Simulation summary

Within r2SCAN, a sheet of ScSbSe2Te [R3m] (3 layers) (remark: doubtful) is found to have a work function of 3.73 eV.
Within PBEsol, a (0001) slab of nickel (Ni) (thickness ~12 Å, Cu replacing the outermost Ni atoms) is found to have a work function of 5.06 eV.
Within PBEsol, the (001) surface of tetragonal palladium(II) fluoride (6.9 Å thick layer) is found to have a work function of 5.46 eV.
Within PBE, the (010) surface of FeNiB2 [Pmn21] (5.2 Å film) is found to have a work function of 4.49 eV.
Within PBE+D3, a (11-20) film of Si5C (about 7 Å thick ({110} on the underlying cubic axes)) is found to have a work function of 4.78 eV.
A sheet of Nb2S3Te [Pmn21] (1 layer) was studied in PBE+D3(BJ) (remark: doubtful), where its work function equals 5.72 eV.
Within RPBE, the (11-20) surface of L11 NiCu [R-3m] (7.4 Å film) is found to have a work function of 3.88 eV.
Within PBE+D3(BJ), an atomically thin sheet of SnNbS4 [P2/m] (1L) is found to have a work function of 5.67 eV.
The (010) surface of indium monoselenide (InSe) [Pnnm] (16.6 Å thick layer) was studied in PBE, where its work function equals 4.18 eV. As measured, InSe (R3m) has a work function of 4.5 eV ((001) face, XPS secondary-electron cutoff).
Within PBE, the (11-20) surface of VTiZrN3 [P3m1] (9.1 Å thick layer) is found to have a work function of 2.99 eV.
The (0001) surface of C40 tantalum disilicide (10.9 Å thick layer) was studied in PBEsol, where its work function equals 4.25 eV. Measurements on TaSi2 (P6222) find a work function of 4.71 eV (298 K).
The (11-20) surface of ScLa3Ge3 [P-6m2] (11.7 Å thick layer) was studied in PBE, where its work function equals 3.07 eV.
Within PBE, the (010) surface of PdPtGe2 [P2_1/m] (3.6 Å thick layer) is found to have a work function of 4.84 eV.
The (10-10) surface of NiAs-type chromium monotelluride (10.5 Å thick layer) was studied in LDA, where its work function equals 4.70 eV.
The (100) surface of rutile vanadium dioxide [P4_2/mnm] (9.1 Å thick layer) was studied in PBEsol, where its work function equals 5.70 eV. Experiment gives VO2 (P21/c) a work function of 4.81 eV.
The (100) surface of CrB-type nickel monoboride (8.7 Å thick layer) was studied in BLYP, where its work function equals 4.47 eV.
Within LDA, the (11-20) surface of AgCo [P-6m2] (8.0 Å thick layer) is found to have a work function of 4.31 eV.
Within r2SCAN, the (0001) surface of hexagonal vanadium disilicide (6.4 Å thick layer) is found to have a work function of 4.08 eV. When VSi2 (P6222) is measured, the work function is 3.2 eV (298 K).
Within HSE06, the (001) surface of VHfSe4 [P2_1/c] (11.9 Å thick layer) (remark: doubtful: this k-mesh is coarse for a metal) is found to have a work function of 5.48 eV.
Within PBEsol, the (10-10) surface of RuScGe [P-62m] (5.9 Å thick layer) is found to have a work function of 3.91 eV.
A (110) slab of tantalum (Ta) (approximately 9 Å thick) was studied in MS2, where its work function equals 4.90 eV.
The (10-10) surface of CuAl [R-3m] (6.4 Å thick layer) was studied in PBE, where its work function equals 4.31 eV.
A (100) slab of NiPdGe2 (slab thickness of about 9 Å, surface indexed in the ordered cell) was studied in PBE, where its work function equals 4.39 eV.
Within r2SCAN, the (001) surface of beta-MoB [Cmcm] (7.7 Å film) is found to have a work function of 4.21 eV.
Within PBE, the (11-20) surface of AlBaSiH [P3m1] (6.5 Å thick layer) is found to have a work function of 3.82 eV.
The (0001) surface of chi-Co3W (4.1 Å thick layer) was studied in PBE, where its work function equals 4.99 eV.
Within LDA, a (100) slab of gallium antimonide (GaSb) (thickness ~11 Å, As replacing the outermost Sb atoms) is found to have a work function of 4.92 eV.
Within PBEsol, a neutral selenium monovacancy (next to 3 Ge and 3 Sb) in a sheet of Ge2Sb2Se5 (simulation box of 36 atoms) (remark: doubtful) is found to have a work function of 4.40 eV.
Within LDA, the (001) surface of theta-CuGa2 [P4/mmm] (5.8 Å film) is found to have a work function of 4.71 eV.
The (11-20) surface of MoTiN2 [P-6m2] (8.5 Å thick layer) was studied in PBE, where its work function equals 4.03 eV.
Titanium on the bismuth site (site 2 of 2) in a sheet of GeBi2Te4 (sublattice concentration 1/8) was studied in PBEsol (remark: doubtful), where its work function equals 4.40 eV.
Within PBEsol, a (001) film of LiAg (about 9 Å thick, with Cd for the outermost Ag) is found to have a work function of 3.43 eV.